Calculations on a Bi atom occupying a Hf lattice site in HfZrO4 [I41md, No. 109] (site fraction 1/4) with r2SCAN meta-GGA yield a net spin moment of the cell of 1 μB and a largest spin moment on one atom of 0.154 μB. With optB88-vdW, we obtain for the (0001) surface of TaRh3 [P63/mmc, No. 194] (8.8-Å-thick slab) a density of states within about 0.2 eV of the Fermi level of 1.187 states/eV per atom. With DFT (PBEsol), we obtain for K3Sb2 [C2/c, No. 15] a density of states within about 0.4 eV of the Fermi level of 0.676 states/eV per atom. Experimentally, undoped CsGaS3 (P21/c) has a band gap of 2.78 eV (powder, optical absorption edge). Calculations on Ge substituting for Ga in CsGaS3 [P21/c] (1 in 8) with DD-PBE0 (remark: doubtful) yield a calculated widest gap near the Fermi level of 1.994 eV. With DFT (PBEsol), we obtain for a neutral In vacancy defect (site 2 of 2) in Cu4In3AlO8 [P-3m1, No. 164] (simulation box of 48 atoms) a net spin moment of the cell of 3 μB and a largest spin moment on one atom of 0.220 μB. Calculations on AgCdHgBSe4 [I-4] with PET-MAD-S 1.6 (machine-learned potential) yield an energy of formation of -0.3 eV per atom. Calculations on the (001) surface of ZrCuGe [Pnma, No. 62] (3.7-Å-thick slab) with HSE06 hybrid DFT yield a density of states within about 0.2 eV of the Fermi level of 0.440 states/eV per atom. Calculations on Na4AgI5 [R-3m, No. 166] with HSE06 hybrid DFT yield a calculated widest gap near the Fermi level of 3.711 eV and a calculated gap between filled and empty levels of 3.711 eV.